MACE-MPA-0 (machine-learned potential) run on Co1 Fe1 Ge2 Mn4 [P-4m2], 2/2 superlattice finished: formation energy per atom = -0.1 eV atom⁻¹
MS-PBEl run on D022 TaAl₃ finished: mean density of states in a window of roughly ±0.4 eV centred on EF = 0.192 states/eV per atom
r2SCAN meta-GGA run on Sb1 Sn1 [Pmma], 1/1 superlattice finished: volume = 28 A^3/atom [lab value: Sb1 Sn1 (Fm-3m): volume = 28.79 Å³/atom (diffraction)]
HSE06 hybrid DFT run on Co1 La2 Rh1 Sr2 [Amm2], 1/1 superlattice finished: formation energy per atom = -0.1 eV atom⁻¹